At the HSE level, MgZnSn2P4O16 (space group #12) (+3% biaxial strain in the (001) plane, other dimensions held) shows a computed smallest direct gap of 4.599 eV. At the mBJ level, Li2ZnGeSe4 (space group #121) (on the lattice of Li2ZnGeS4) shows a computed smallest direct gap of 2.569 eV. In experiments on unstrained Li2ZnGeSe4 (monoclinic, Pc), the band gap is 2.5 eV (approximate value). According to HSE06@PBE, TlPbI2Br (space group #47) (at 1 GPa) has a computed smallest direct gap of 1.844 eV. At the evGW0@r²SCAN level, Hf2ZrSe6 (space group #148) shows a computed smallest direct gap of 2.088 eV. At the HSE06+D3(BJ) level, C4H10Se (space group P21) (at 2 GPa) (remark: doubtful: the cell isn't fully relaxed) shows a computed smallest direct gap of 4.552 eV and a reciprocal of the direction-averaged inverse hole effective mass of 3.028 mₑ. At the HSE06+D3(BJ) level, BiSb3P4Se4 (space group #1) shows a computed smallest direct gap of 1.242 eV. At the WC level, MgSiO3 post-perovskite (space group Cmcm) (+1.2% uniaxial strain along [100]) shows a computed smallest direct gap of 4.978 eV. In experiments on unstrained MgSiO3 (enstatite, Pbca), the band gap is 8.8 eV (300 K, normal-incidence specular reflectance). According to HSE, CoC6N6H3 (space group #162) has a computed smallest direct gap of 6.681 eV and a reciprocal of the direction-averaged inverse hole effective mass of 3.901 mₑ. At the HSE level, Li2Ta2SeS3 (space group #156) shows a computed smallest direct gap of 1.832 eV and a reciprocal of the direction-averaged inverse hole effective mass of 0.543 mₑ. At the HSE level, Mg2HgSe2Te (space group #36) shows a computed smallest direct gap of 2.171 eV and a reciprocal of the direction-averaged inverse hole effective mass of 0.435 mₑ. At the HSE level, InGa5Al2As8 (space group #5) (at 1.5 GPa) shows a computed smallest direct gap of 1.543 eV and a reciprocal of the direction-averaged inverse hole effective mass of 0.172 mₑ. At the rev-vdW-DF2 level, In2SnSi3O11 (space group #1) shows a computed smallest direct gap of 2.174 eV. At the RS-DDH level, C6H8O5 (space group #13) (at 2 GPa) shows a computed smallest direct gap of 5.683 eV. At the GGA-PBEsol level, orthorhombic-I ZrO2 (space group Pbca) (-0.8% biaxial strain in the (001) plane) shows a computed smallest direct gap of 3.866 eV. When unstrained ZrO2 (monoclinic, P21/c) is measured, the smallest direct gap is 5.3 eV (electron energy loss spectroscopy). According to evGW0@r²SCAN, Ga4AlP2As3 (space group #44) has a computed smallest direct gap of 2.017 eV. According to GLLB-SC, SiSn (space group F-43m) (+0.75% biaxial strain in the (111) plane) has a computed smallest direct gap of 1.001 eV. At the GFN1-xTB (tight binding) level, Zr2NbReS8 (space group #44) (-1.5% uniaxial strain along [001]) shows a computed smallest direct gap of 0.317 eV. At the HSE level, GaNbO4 (space group #12) (+4.5% biaxial strain in the (001) plane) shows a computed smallest direct gap of 5.098 eV. According to HSE, Hf3N4 (space group #12) has a computed smallest direct gap of 1.939 eV. When Hf3N4 (I-43d) is measured, the band gap is 2.05 eV (soft X-ray absorption and emission spectroscopy). According to r²SCAN, cubic Bi2Sn2O7 (-1% uniaxial strain along [110]) has a computed smallest direct gap of 3.456 eV. According to HISS, C7H9NO2Se (space group #1) has a computed smallest direct gap of 5.544 eV. According to WC, Ga2AlB2N5 (space group R3m) has a computed smallest direct gap of 3.282 eV. According to revPBE0, Tl6WO12 (space group #148) (+6.75% shear strain between [11-20] and [0001]) has a computed smallest direct gap of 2.108 eV and a median optical transition energy of 6.730 eV. According to HSE06+D3, TiSeS4 (space group #10) has a computed smallest direct gap of 1.091 eV and a median optical transition energy of 3.388 eV.